Computed values

HSE06 hybrid DFT predicts that a neutral boron interstitial in NiTaP (Pnma) (24-atom cell) has a density of states within about 0.4 eV of the Fermi level of 0.250 states/eV per atom. vdW-DF3-opt1 gives a Bi₂Zn₂Ca(10-11) slab (P-3m1) (3.5 Å film) a computed smallest direct gap of 0.538 eV. AM05 gives oxygen-site sulfur (site 2 of 8) in AlGa₃SiO₈ (Cm) (1 in 16) a computed widest gap near the Fermi level of 2.416 eV and a computed gap between filled and empty levels of 2.416 eV. GGA-PBEsol gives SnAu₈ (I4/mmm) a formation energy of -0.02 eV/atom. r2SCAN meta-GGA predicts that phosphorus-site arsenic in KH₂CoPO₅ (Pmn2₁) (1 in 4) (remark: doubtful) has a computed widest gap near the Fermi level of 1.517 eV and a computed gap between filled and empty levels of 1.517 eV. optB88-vdW gives nitrogen-site phosphorus (next to 2 Hf, 3 Sc and 1 Zr) in ordered ScHf₀.₇₅Zr₀.₂₅N₂ (R-3m) (1 in 16) a density of states within about 0.4 eV of the Fermi level of 0.241 states/eV per atom. r2SCAN meta-GGA predicts that the (10-10) surface of TaN (P-62m) (16.5 Å film) has a density of states within about 0.2 eV of the Fermi level of 0.222 states/eV per atom. GGA-PBEsol gives a Mg₃SSe₂(010) slab (Cc) (12.4 Å film) an ionization potential of 6.21 eV. MACE-MPA-0 (machine-learned potential) gives CoRu₂Mn₃As₃ (Amm2) (remark: without LO-TO splitting) a highest zone-center phonon of 281 cm-1. HISS gives WTiMo2Te8 (P-6m2) a density of states within about 0.4 eV of the Fermi level of 0.076 states/eV per atom. GGA-PBEsol gives the (110) surface of Nb4Ru5Zn (P4/mmm) (8.9 Å film) (remark: doubtful) a density of states within about 0.2 eV of the Fermi level of 0.649 states/eV per atom. r2SCAN+SOC gives a Sn₆CuAu₅(10-10) slab (P-31m) (12.9 Å film) (remark: doubtful: it includes the strain energy of another functional's geometry) a surface energy of 0.70 J/m2. DFT-LDA gives zinc telluride (ZnTe) (R-3m) a volume of 26.3 Å³/atom. When ZnTe (F-43m) is measured, the volume is 28.08 Å³/atom (diffraction). BEEF-vdW gives neutral nickel on the silicon site (next to 1 Ni, 3 Si and 3 Ti) in NiTiSi₄ (C2/m) (36-atom cell, from the pure elements) (remark: doubtful: it includes the strain energy of another functional's geometry) a formation energy of 0.20 eV. MACE-MPA-0 (machine-learned potential) gives caesium ozonide (CsO₃) (P2₁/c) a volume of 23.3 Å³/atom. HISS+SOC gives a ZrKTe₂(11-20) slab (R3m) (8.1 Å film) (remark: doubtful) an electron affinity of 3.30 eV. PET-OMat-S (machine-learned potential) predicts that Cr2MoAu12 (I4/m) has a formation energy of 0.07 eV/atom. GGA-PBEsol predicts that Nb substituting for Pd in Pd (Fm-3m) (1 in 27) has a substitution energy of -2.94 eV. HSE06 hybrid DFT predicts that the (010) face of lead zirconium oxide (PbZrO₃) (P2₁/c) (11.1 Å film) has a computed band gap of 3.88 eV. DFT-LDA predicts that CoHfGe₂ (P4/nmm) has a density of states within about 0.2 eV of the Fermi level of 0.539 states/eV per atom. GGA-PBEsol predicts that RuLa₅Se₄ (I4/m) has a density of states within about 0.2 eV of the Fermi level of 0.929 states/eV per atom. r2SCAN meta-GGA predicts that a Mo₄W₂Nb₃(10-10) slab (P-3m1) (3.9 Å film) has a work function of 4.10 eV. HSE06 hybrid DFT predicts that CaLa5 (P4/mmm) has a density of states within about 0.4 eV of the Fermi level of 1.249 states/eV per atom. r2SCAN+D4 predicts that Al₂SiS (I-42d) has a hole mass (harmonic mean over directions) of 0.594 m_e. r2SCAN meta-GGA gives InSc₃Ga₂N₆ (P1) a computed band gap of 2.66 eV. WC predicts that AgLi₃F₄ (Pm-3m) (remark: doubtful) has a hole mass (harmonic mean over directions) of 0.992 m_e. GAM predicts that the (001) surface of Sr3AgIn (Cmcm) (8.5 Å film) (remark: doubtful: it includes the strain energy of another functional's geometry) has a surface energy of 0.46 J/m2. r2SCAN+D3(BJ) gives gallium-site silicon (next to 1 In and 3 Se) in GaIn₂TeSe₂ (P3m1) (16.7% Si) (remark: doubtful: the moment doesn't fit the electron count, so bands are partly filled on this k-mesh) a net spin moment of the cell of 0.500 μB and a largest spin moment on one atom of 0.059 μB. HSE06 hybrid DFT predicts that a sheet of CrCu₂S₄ has an ionization potential of 5.97 eV. PET-OMat-S (machine-learned potential) predicts that sulfur-site chlorine (site 3 of 3) in AlNiY₃S₇ (P6₃) (1 in 14) has a substitution energy of -0.82 eV. HSE06 hybrid DFT predicts that a neutral missing iron atom (site 2 of 2) in FeKSSe (P2) (48-atom cell, from the pure elements) (remark: doubtful: it includes the strain energy of another functional's geometry) has a formation energy of 3.57 eV. DFT-LDA gives the (110) surface of ScZrN2 (P4/mmm) (11.3 Å film) a work function of 2.60 eV.